Simulation summary

- orthorhombic CoSm₂La (Pnma): r²SCAN volume 28 Å³/atom
- YMoN3 (C2/c): HSE06 volume 15 Å³/atom
- zinc-blende CdSe (F-43m): r2SCAN+rVV10 volume 28 Å³/atom [lab value: CdSe (P63mc): volume = 28.05 Å³/atom (diffraction)]
- hexagonal SnNi₂Ca (P6₃/mmc): r²SCAN volume 20 Å³/atom
- YAgGa (C2/m): r²SCAN volume 21 Å³/atom
- triclinic Fe₈La₄Ca₃Ba₉O₃₀ (P1): r2SCAN+U volume 15 Å³/atom
- rhombohedral Hf₃N (R3̄c): r²SCAN volume 17 Å³/atom
- Cu2In2TeS3 (C2): HSE06 volume 24 Å³/atom